{"compound": "MnVN2", "space_group": "R-3m, rhombohedral", "method": "MACE-MPA-0 (machine-learned potential)", "volume [Å³ per atom]": 8.4}
{"compound": "TiSiO4 (titanium orthosilicate)", "space_group": "P-6m2, hexagonal", "system": "+1% strain applied along the [11-20] axis", "method": "PET-OMat-S (machine-learned potential)", "volume [Å³ per atom]": 21.0}
{"compound": "Mo4S3Se5", "space_group": "P3m1", "system": "-1.6% biaxial strain in the (0001) plane", "method": "MACE-MPA-0+D3(BJ) (machine-learned potential)", "volume [Å³ per atom]": 18.9}
{"compound": "Li2AlGa2As", "space_group": "P3m1, trigonal", "system": "+3% (10-10) biaxial strain", "method": "DFT (PBEsol)", "volume [Å³ per atom]": 18.6}
{"compound": "CsGaO2", "space_group": "Fd-3m, cubic", "method": "PET-MAD-S 1.6 (machine-learned potential)", "volume [Å³ per atom]": 18.6}
{"compound": "Ga3InO6", "space_group": "Cm", "system": "at 2.5 GPa", "method": "DFT (PBE)", "volume [Å³ per atom]": 11.7}
{"compound": "Ca3Pb", "space_group": "Pm-3m, cubic", "system": "-0.8% strain applied along the [001] axis", "method": "PET-OMAD-S (machine-learned potential)", "volume [Å³ per atom]": 31.0}
{"compound": "hexagonal Laves phase CaMg2", "method": "revPBE", "volume [Å³ per atom]": 29.0, "experimental value": "volume 28.62 Å³/atom (diffraction)"}
{"compound": "RbHg2BO3F2", "space_group": "R32, rhombohedral", "method": "SevenNet-l3i5 (machine-learned potential)", "volume [Å³ per atom]": 21.4}
{"compound": "GeSi7", "space_group": "P-43m, cubic", "system": "-2.25% (001) biaxial strain", "method": "SCAN", "volume [Å³ per atom]": 19.7}
{"compound": "fluorite-type CoSi2", "space_group": "Fm-3m", "method": "MACE-MPA-0 (machine-learned potential)", "volume [Å³ per atom]": 13.0, "experimental value": "volume 12.87 Å³/atom (diffraction)"}
{"compound": "ferroelectric lithium metaniobate", "method": "DFT-LDA", "volume [Å³ per atom]": 10.2, "experimental value": "volume 10.55 Å³/atom (diffraction)"}